Simulation summary

compound  symmetry  case  functional  remark  result  experiment
tetragonal NaLaRu₂O₆  I4̄2m  biaxial ε∥ = +0.8%, (001) plane  PBE  -  largest spin moment on one atom 1.053 μB; energy relative to the unstrained cell 1.272 meV/atom; mean in-plane stress, positive in tension 2.213 GPa  -
RuBiFe2O6  R3  -  PBEsol  doubtful  density 7.615 g/cm³; mean distance to the nearest neighbour 1.978 Å; lattice constant a 5.285 Å; lattice constant c 14.01 Å; mean distance from the Ru site to its 6 nearest neighbours 2.019 Å  -
rock salt aluminium nitride  -  -  PBE+D3  -  formation energy -1.33 eV per atom  AlN (P63mc): formation enthalpy = -76.1 kcal/mol (298 K, dissociation pressure)
triclinic Li₃AlAs₂Mo₂O₁₄  P1̄  +2.4% axial strain in the [001] direction  PBE0@PBE  -  calculated smallest direct gap 5.453 eV  -
trigonal LaAgZnAs₂  P3m1  +5.4% shear deformation between [11̄00] and [0001]  PBE  without LO-TO splitting  highest zone-center phonon 187 cm⁻¹  -
monoclinic IrPdNi₂Si₂Ge₂  Pm  biaxial ε∥ = +0.75%, (001) plane  LDA  -  density of states within about 0.2 eV of the Fermi level 0.303 states/eV per atom  -
Ge3HfF10  Pmmm  -  PBE  -  formation energy -2.44 eV per atom  -
SnCdSe₂  -  two-dimensional (2D) nanosheet, lattice parameters set to SnHgSe₂ values  HSE06@PBE  -  calculated band gap 2.26 eV  -
rhombohedral KTiSe₂  R3m  biaxial ε∥ = -4.5%, (0001) plane  PBEsol  -  magnetic moment 0.00 μB per atom  -
h-magnesium monoxide  -  P = 4 GPa  rigid-ion Morse (force field)  without LO-TO splitting  highest zone-center phonon 638 cm⁻¹  MgO (rocksalt, Fm-3m) at ambient pressure: highest zone-centre phonon = 396.5 cm⁻¹ (single crystal, 295 K, infrared reflectance)
hexagonal NbMo₃S₈  P6̄m2  -  GFN1-xTB (tight binding)  doubtful: it relaxed to a cell whose proportions differ from the given one's by over 8%  volume 17.4 Å³ per atom  -
rhombohedral NaCrSe₂  R3̄m  -0.75% axial strain in the [11̄00] direction  LDA  doubtful  hole mass (harmonic mean over directions) 3.384 m_e  -
Ge2Sb2Se5  Cm  -  r2SCAN  -  volume 26.7 Å³ per atom  -
NaLuZr2O6  Fm-3m  -  PBE  -  density 5.682 g/cm³; mean distance to the nearest neighbour 2.227 Å; lattice constant a 8.227 Å; mean distance from the Lu site to its 12 nearest neighbours 2.909 Å  -
orthorhombic TiTa₂Al₉  Fmmm  biaxial ε∥ = +1%, (001) plane  EAM (force field)  -  volume 17.5 Å³ per atom  -
rhombohedral ZrTaC₂  R3̄m  -  PBEsol  -  density of states within about 0.2 eV of the Fermi level 0.283 states/eV per atom; mean Fermi velocity 7.274 10⁵ m/s  -